AgSeO3 (space group P21/m, no. 11) | DFT (PBEsol) | incompressibility: 84 GPa
HfSnSe4 (space group P-3m1, no. 164), (0001) plane strained biaxially by +2% | optB88-vdW | strain energy per atom: 7.997 meV per atom | half-trace of the in-plane stress tensor (compression negative): 2.327 GPa
Pt (space group R-3m, no. 166), (0001) plane strained biaxially by -1% | DFT (PBEsol) | mean density of states in a window of roughly ±0.2 eV centred on E_F: 1.710 states/eV per atom | average Fermi velocity: 3.834 10⁵ m/s | strain energy per atom: 3.744 meV per atom | half-trace of the in-plane stress tensor (compression negative): -4.603 GPa
Pb4Ge3Sn (space group Cmm2, no. 35) | DFT (PBEsol) | mean density of states in a window of roughly ±0.2 eV centred on E_F: 0.304 states/eV per atom
tetragonal SrSnO3 (space group I4/mcm, no. 140), (001) plane strained biaxially by +3% | SevenNet-0 (machine-learned potential) | V/N: 14.3 Å³ per atom; vs measured: unstrained SrSnO3 (Pnma): volume = 13.13 Å³/atom (diffraction)
FeC4O4 (space group Ibam, no. 72) | PBEsol+DMFT | calculated bandgap: 1.92 eV
Ruddlesden-Popper Sr2TiO4 (space group I4/mmm, no. 139), +1.5% axial strain in the [110] direction | DFT (PBEsol) (remark: without LO-TO splitting) | ω_max(Γ): 562 cm^-1; vs measured: unstrained Sr2TiO4 (I4/mmm): highest zone-centre phonon = 578 cm⁻¹ (powder, Raman)
TiNb4Mo (space group F-43m, no. 216) | DFT (PBEsol) | Poisson's ratio from the Hill-averaged bulk and shear moduli: 0.372 | v_L (polycrystal): 5.473 km/s | isotropic aggregate V_S: 2.469 km/s | θ_D from the mean sound velocity: 317.9 K
Mo4ReS9Te (space group Cm, no. 8), (001) plane strained biaxially by -1.6% | HSE06+D3(BJ) (remark: doubtful: the cells may be in different spin or electronic states, so their differences needn't come from the stated change) | largest single-site spin moment (m_max): 0.585 Bohr magnetons
BaCrS2 (space group P4/nmm), spins up-up-down-down | hybrid DFT (HSE06) | magnetization M: 0.00 μ_B/atom
InSb (space group Cmcm, no. 63) | DFT (r2SCAN) | V/N: 28.8 Å³ per atom; vs measured: InSb (F-43m): volume = 33.98 Å³/atom (diffraction)
Hg2SnSTeSe (space group Cmcm, no. 63) | DFT (r2SCAN) | mean density of states in a window of roughly ±0.4 eV centred on E_F: 0.321 states/eV per atom
SrO (space group P63/mmc, no. 194) | MS0 | average electron effective mass: 0.73 mₑ; vs measured: SrO (Fm-3m): electron mass = 0.77 m_e (polaron, Hall mobility)
Mg3Hg2S3Te2 (space group I-4m2) | DFT (PBEsol) (remark: doubtful) | hole conductivity effective mass (directional harmonic mean): 0.239 mₑ
LaMnSbO6 (space group P312, no. 149), at 9 GPa | DFT (PBEsol) | relative volume change: -5.405 %
Ti2Ru4Ni2B (space group I4/mmm, no. 139) | MACE-MPA-0 (machine-learned potential) | Voigt–Reuss–Hill shear modulus: 76.71 GPa | VRH Young's modulus: 206.2 GPa | elastic stiffness coefficient c11: 362.3 GPa | elastic stiffness coefficient c12: 156.8 GPa | elastic stiffness coefficient c13: 166.1 GPa | elastic stiffness coefficient c33: 288.6 GPa
Y2Ru2Ga3 (space group C2/m, no. 12) | SevenNet-l3i5 (machine-learned potential) | lowest zone-center optical phonon frequency (negative if imaginary): 80.68 cm^-1
ZrNiAgSi2 (space group I-4m2, no. 119) | TM | heat of formation: -0.54 eV atom⁻¹
Rb2NaFeBr6 (space group Immm), spins up-up-down | DFT (PBEsol) | magnetization M: 0.17 μ_B/atom
HfZr7C4O (space group R3m) | DFT (PBEsol) | calculated bandgap: 0.00 eV
BePb4S3Se2 (space group I4/mmm) | MS-PBEl (remark: doubtful: it includes the strain energy of another functional's geometry) | heat of formation: -0.38 eV atom⁻¹
PbCa3S4 (space group Cmmm, no. 65) | DFT-LDA (remark: doubtful: it includes the strain energy of another functional's geometry) | heat of formation: -1.88 eV atom⁻¹
NiAgPd2In2 (space group P3m1, no. 156) | DFT (PBEsol) | V/N: 15.9 Å³ per atom
Ba2CdSeO6 (space group Fm-3m, no. 225), cell parameters taken from Ba2MgSeO6 | QSGW | calculated bandgap: 3.39 eV